Mg₄Ga₃B₆ (Pmmm, #47) / r2SCAN / V/N: 12.8 Å3/atom
Zr₂AlC (C2/m, #12) / r2SCAN / V/N: 17.4 Å3/atom
NdCuSi (P63/mmc) / r2SCAN / V/N: 20.3 Å3/atom [experiment: volume = 20.01 Å³/atom (diffraction)]
SrCa₂SnO (P4/mmm, #123) / r2SCAN / V/N: 24.1 Å3/atom